| crystal | space group | system | theory | volume [Å³/atom] | measured |
|---|---|---|---|---|---|
| Mo4AlC2As | P-6m2 | - | BEEF-vdW | 13.5 | - |
| BaTiAs2S8 | P-3 | - | DFT-PBEsol | 22.1 | - |
| Ba2O2Te | C2/m | - | DFT-PBEsol | 25.1 | - |
| SiGe | P-6m2 | - | DFT-r2SCAN | 21.3 | - |
| ScSbO4 | Cmmm | - | DFT-r2SCAN | 11.9 | - |
| MgCd2Sn | P4/mmm | - | BEEF-vdW | 24.2 | - |
| Ca4TaNbN6 | C2 | - | DFT-r2SCAN | 15.3 | - |
| Cu3BiTe4 | I4/mmm | - | DFT-r2SCAN | 24.4 | - |
| HfTa2Ru3 | P4/mmm | - | DFT-r2SCAN | 16.1 | - |
| Hg3ZnSe4 | R3m | +1% biaxial strain in the (11-20) plane | DFT-PBEsol | 27.4 | - |
| WTiSn2S8 | C2/m | - | DFT-r2SCAN | 22.5 | - |
| Ba2AlIn3Se4Te4 | Pm | - | r2SCAN+D3(BJ)-ATM | 34.4 | - |
| VPbO2 | R-3m | under uniaxial strain of +2% in the [11-20] direction | DFT-PBEsol | 14.3 | - |
| Ag2Al2STe3 | C2 | - | DFT-HSE06 | 28.2 | - |
| Nb4S3Se5 | P3m1 | under uniaxial strain of +1.2% in the [1-100] direction | HSE06+D3(BJ) | 19.9 | - |
| In3AlN3As | Pm | - | HISS+SOC | 17.4 | - |
| In5P3AsSb | Cm | +1.5% (001) biaxial strain | PET-MAD-S 1.6 (machine-learned potential) | 28.4 | - |
| La3Hg2 | I4/mmm | - | MS0 | 29.9 | - |
| ZnIn4Sb4S | R3m | - | AM05 | 32.2 | - |
| L21 HfPd2Sn | - | +1.6% (001) biaxial strain | DFT-HSE06 | 17.6 | - |
| sinoite (Si2N2O) | - | -3% (010) biaxial strain | DFT-PBEsol | 11.4 | unstrained Si2N2O (Cmc21): volume = 11.70 Å³/atom (diffraction) |
| Hg3Ga3S3Te2Se | P31m | - | DFT (LDA) | 24.1 | - |
| tetragonal PbTiO3 | - | - | rMS-RPBEl | 14.0 | volume = 12.63 Å³/atom (diffraction) |
| CsTl2InBr4 | P2/m | - | PET-MAD-S 1.6 (machine-learned potential) | 39.6 | - |
| Cd4MgSe2Te3 | R3m | - | vdW-DF | 34.4 | - |
| NiAs-type IrSn | P63/mmc | - | BEEF-vdW | 20.2 | volume = 19.05 Å³/atom (diffraction) |
| TiV2Mo | Fm-3m | - | OFR2 | 14.4 | - |
| Co4FeNi3 | Im-3m | - | MEAM (force field) | 11.3 | - |
| HfW | P21/m | - | DFT-PBEsol | 18.0 | - |
| VRuIr6 | P4/mmm | - | DFT-PBEsol | 13.8 | - |
| PtTeSe | P3m1 | - | DFT-r2SCAN | 23.8 | - |
| Ta2NbIr | Fm-3m | - | TPSS | 16.7 | - |